Computed values

OsGaAl [Fdd2]
functional: HSEsol
static dielectric constant: 39.9

ScMg3Al5C6 [P31m]
functional: r²SCANh
static dielectric constant: 20.7

K2Hf3O6(O2) [P2_1/m]
functional: r²SCAN0
static dielectric constant: 8.2

HgSiO3 [I-4]
functional: r²SCAN0
static dielectric constant: 3.8

Fe2WO6 [P4_2/mnm]
functional: r²SCAN+U, with HSE06's ε∞
static dielectric constant: 44.1

BeS2 [P-42_1m]
functional: HSE06 hybrid DFT
static dielectric constant: 4.4

MgHfWO6 [R3]
functional: r2SCAN meta-GGA
static dielectric constant: 25.4

BiTaO4 [C2/c]
functional: r²SCANh
static dielectric constant: 61.0
expt.: BiTaO4 (phase not stated): static permittivity 43.5 (ceramic, at microwave frequency)

TmY7Ac8O24 [P1]
functional: r2SCAN meta-GGA
static dielectric constant: 29.0

Cu2Al2TeSe3 [C2]
functional: HSE06 hybrid DFT
static dielectric constant: 8.6

MgZn3Si3As6S [R3]
functional: r²SCANh
static dielectric constant: 10.7

defect chalcopyrite HgAl2Te4
functional: HSEsol
static dielectric constant: 11.1

LiF [P6_3/mmc]
functional: r2SCAN meta-GGA
static dielectric constant: 6.0
expt.: LiF (cubic, Fm-3m): static permittivity 8.9

LiLa2SbS5 [Pnma]
functional: r2SCAN meta-GGA
static dielectric constant: 35.6

K2NaSbSeS3 [P2_1]
functional: r²SCAN+rVV10
static dielectric constant: 7.8

Li2Lu2CO2 [R-3m]
functional: r2SCAN meta-GGA
static dielectric constant: 52.4

cubic BaZrO3 [Pm-3m]
functional: DFT (PBEsol)
static dielectric constant: 74.2
expt.: static permittivity 40 (cubic perovskite, ceramic, 10 K, dielectric spectroscopy)

Hg8Mo3O13 [P2/c]
functional: r²SCAN+rVV10
static dielectric constant: 15.8

MgCdO2 [R-3m]
functional: r²SCANh
static dielectric constant: 14.0

Ga3AlP4 [Pmn2_1]
functional: HSEsol
static dielectric constant: 10.5

infinite-layer CaCuO2
functional: r²SCAN+U, with HSE06's ε∞
static dielectric constant: 13.3

SnTa2MoTeSe2S3 [P-1]
functional: r2SCAN meta-GGA
static dielectric constant: 37.6

LiGaTiGeO6 [P1]
functional: r2SCAN meta-GGA
static dielectric constant: 13.5

K2Li4Lu4O9 [C2/m]
functional: HSE06 hybrid DFT
static dielectric constant: 13.8